Benchmark for Rb6OBr4 (R-3c)

Lattice constant c. Calculations give 16.76 Å with PBE and 16.61 Å with r2SCAN. In the lab it is 16.466 Å (diffraction).

Volume. Calculations give 35.75 Å³/atom with r2SCAN+rVV10, 36.9 Å³/atom with MACE-MPA-0+D3(BJ) (machine-learned potential), 39.27 Å³/atom with PBE, 36.19 Å³/atom with PBEsol, 37.35 Å³/atom with PET-MAD-S 1.6 (machine-learned potential) and 37.24 Å³/atom with r2SCAN. Experiment gives 36.95 Å³/atom (diffraction).

Lattice constant a. Calculations give 13.36 Å with PBE and 13.08 Å with r2SCAN. Experiment gives 13.078 Å (diffraction).